Crystal & Symmetry & Case & Method & Remark & Result & expt. \\
\hline
cubic chromium nitride & - & - & PBE & not the ground state & elastic stiffness coefficient c12 116.0 GPa; elastic stiffness coefficient c44 90.62 GPa; highest spin moment of any atom 2.447 μ_B; ν (Hill average) 0.280; polycrystalline longitudinal sound velocity 7.446 km s⁻¹; transverse acoustic velocity v_T in polycrystalline form 4.119 km s⁻¹ & ordered moment 2.4 μB (for Cr, in the orthorhombic phase below the Néel point, by neutron diffraction); CrN (Fm-3m): Poisson's ratio 0.22 (film) \\
PtMoTe₄ & P6̄m2 & -1% isotropic strain within the (0001) plane & rev-vdW-DF2 & - & unit-cell parameter a 3.612 angstrom; unit cell dimension c 13.43 angstrom; mass density 8.772 g/cm^3; nearest-neighbor distance averaged over all atoms 2.733 angstrom; shortest center-to-vertex distance in the Pt coordination polyhedron 2.719 angstrom; largest Pt–ligand distance in the first coordination shell 2.719 angstrom & - \\
GaAlNP & P3m1 & uniaxially strained by -2.4% along [112̄0] & PET-OMat-S (machine-learned potential) & - & strain energy per atom 4.173 meV atom⁻¹; axial stress under uniaxial loading (tensile positive) -3.435 GPa & - \\
Sn5CuO6 & Pm & - & PBE+D3(BJ) & - & heat of formation -1.2 eV atom⁻¹ & - \\
Ti₂MoN₃ & Immm & - & PET-OMat-S (machine-learned potential) & - & mean atomic volume 10 Å^3/atom & - \\
Au₂GeS₃ & Fdd2 & - & PET-OMat-S (machine-learned potential) & - & heat of formation -0.1 eV atom⁻¹ & - \\
Zn₄CBr₄ & I4/mmm & - & PBE & doubtful & DOS within ~0.2 eV of E_F 0.042 states/eV per atom & - \\
PbSnI₆ & R3 & - & PBE+D3(BJ) & - & elastic stiffness coefficient c33 20.58 GPa; elastic stiffness coefficient c44 5.48 GPa; ν (Hill average) 0.301 & - \\
Li₃Ag₃Sn₂ & Pmm2 & ε_biax = -4.5% in the (001) plane, all other strains zero & PBE & - & DOS within ~0.2 eV of E_F 0.270 states/eV per atom; strain energy per atom 32.45 meV atom⁻¹; half-trace of the in-plane stress tensor (compression negative) -7.022 GPa & - \\
SnGe₂Si₅ & P3m1 & external pressure of 4 GPa & r2SCAN & - & calculated bandgap 0.0 eV & - \\
Fe4Co5Pt & Cmmm & -1% uniaxial strain along [001] & EAM (force field) & - & mean atomic volume 12 Å^3/atom & - \\
V3O7F & Cmmm & - & PBE+U & - & unit-cell parameter a 6.259 angstrom; lattice constant b 10.20 angstrom; unit cell dimension c 3.648 angstrom & - \\
cubic BaTiO3 & Pm-3m & - & WC & doubtful & hole effective mass (harmonic mean over directions) 1.098 m0 & - \\
lutetium pyrosilicate (Lu₂Si₂O₇) & Fd3̄m & - & PBEsol & - & CBM effective mass 1.12 m0 & - \\
Li₂GeMoSe₆ & R3̄ & - & r2SCAN & - & mass density 5.283 g/cm^3; nearest-neighbor distance averaged over all atoms 2.532 angstrom; unit-cell parameter a 6.494 angstrom; unit cell dimension c 16.94 angstrom; mean Se-site bond distance (CN = 3) 2.557 angstrom & - \\
CsNiSn₃O₈ & Cm & - & PBE+U & - & net magnetic moment μ 0.1 μB per atom & - \\
ScGe₂InTe₅ & P3m1 & - & PBE & doubtful & DOS within ~0.2 eV of E_F 0.141 states/eV per atom & - \\
MnTi₂SnO₆ & R3 & +1.5% isotropic strain within the (0001) plane & PBEsol & - & hole effective mass (harmonic mean over directions) 2.837 m0; highest spin moment of any atom 4.337 μ_B; strain energy per atom 4.526 meV atom⁻¹; half-trace of the in-plane stress tensor (compression negative) 4.397 GPa & - \\
PbPN₃ & Amm2 & - & PBEsol & - & CBM effective mass 0.27 m0 & - \\
WMoNi6 & P-6m2 & - & PBE & - & mass density 10.96 g/cm^3; nearest-neighbor distance averaged over all atoms 2.537 angstrom; unit-cell parameter a 5.089 angstrom; unit cell dimension c 4.268 angstrom; mean Ni-site bond distance (CN = 12) 2.568 angstrom & - \\
TiTa₂W₂Cr & C2/m & - & PBEsol & - & B_0 239 GPa & - \\
Pb₇S₂Se₅ & Immm & - & PET-MAD-S 1.6 (machine-learned potential) & without LO-TO splitting & highest optical phonon frequency at Γ 207 cm^-1 & - \\
Ga₂InN₃ & R3 & uniaxially strained by +0.8% along [0001] & PET-OMat-S (machine-learned potential) & - & mean atomic volume 13 Å^3/atom & - \\
Fe₅Pt₃Ni₂ & P4/mmm & ε_biax = -4.5% in the (100) plane, all other strains zero & PBEsol & - & calculated bandgap 0.0 eV & - \\
GaInO3 & R-3 & - & PBE & - & mass density 6.642 g/cm^3; nearest-neighbor distance averaged over all atoms 2.013 angstrom; unit-cell parameter a 5.305 angstrom; unit cell dimension c 14.31 angstrom; mean In-site bond distance (CN = 6) 2.220 angstrom & - \\
Al2BN3 & - & sheet, +2% biaxial strain in its plane & HSE06@PBE & - & IP 6.2 eV & - \\
rock-salt scandium monoselenide & Fm3̄m & uniaxially strained by +1.6% along [111] & WC & - & lowest ω_opt(Γ) (< 0 if imaginary) 237.3 cm^-1 & - \\
Rb₂NaBiCl₆ & P4/mmm & +2% isotropic strain within the (001) plane & LDA & - & mean atomic volume 31 Å^3/atom & - \\
BaPbZr₂O₆ & Pmm2 & uniaxially strained by +3% along [001] & rVV10 & - & strain energy per atom 5.622 meV atom⁻¹; axial stress under uniaxial loading (tensile positive) 3.578 GPa & - \\
Cu7In3 & C2 & +1% uniaxial strain along [010] & PBE & - & calculated bandgap 0.0 eV & - \\
TiTaNbCo₉ & Amm2 & uniaxially strained by -3% along [001] & PBE & - & largest Ti–ligand distance in the first coordination shell 2.559 angstrom; mean ε_trans 0.251 % & - \\
InGa₅N₆ & Cm & +1.5% isotropic strain within the (001) plane & HSE06@PBE & - & calculated bandgap 2.4 eV & - \\